Hf3Mo2C4 (C2/m, no. 12) by GGA-PBEsol → net moment 0.0 μB per atom
Cs3Cu2I5 (Pnma, no. 62) by HSE06 hybrid DFT → theoretical band gap 3.9 eV [experimental value: optical gap = 4.25 eV (as the lowest-energy peak, at 10 K, by photoluminescence excitation spectroscopy, on a single crystal)]
KBF4 (P21/m, no. 11) by r2SCAN meta-GGA → volume 14 Å³ per atom [experimental value: KBF4 (Pnma): volume = 13.97 Å³/atom (diffraction)]
SrBNCl2 (P3m1, no. 156) by G0W0 from r2SCAN → least direct gap by G0W0 from r2SCAN 6.87 eV, excess of the least direct gap over the band gap by G0W0 from r2SCAN 1.08 eV
CdZnSeS (P3m1), (11-20) surface by r2SCAN+rVV10 → surface energy 0.5 J/m²
ReMn5Os4 (Cmmm, no. 65) by r2SCAN meta-GGA → density 15.04 g/cm³, cohesive energy 5.64 eV/atom, states at Fermi level 0.54 per eV per atom
LaOs2B2 (Fddd, no. 70) by r2SCAN meta-GGA → volume 15 Å³ per atom
GaO(OH) (P21/c, no. 14) by r2SCAN meta-GGA → net moment 0.0 μB per atom
SnSi37 (R3, no. 146) by r2SCAN meta-GGA → bulk modulus 95 GPa
Pb2SnF6 (Cmcm, no. 63) by r2SCAN+rVV10 → energy of formation -2.5 eV per atom
C49-TiSi2(010) slab by GGA-PBE → surface energy 1.7 J/m²
UCoSb2 (P4/nmm) by r2SCAN meta-GGA (remark: the magnetic order is undecided) → net moment 0.2 μB per atom
ScOsP (P-62m) by r2SCAN meta-GGA → net moment 0.0 μB per atom
K2B4N4S (P63/mmc, no. 194) by r2SCAN meta-GGA → net moment 0.0 μB per atom
BaLa2MgO5 (I4/mcm, no. 140), compare: mixture by PBE against the same mixture → energy in PBE above the mixture of its competing phases 41 meV per atom
Zn2SiO4 (I-42d) by HSE06 hybrid DFT → theoretical least direct gap 4.81 eV [experimental value: Zn2SiO4 (willemite, R-3): band gap = 5.4 eV]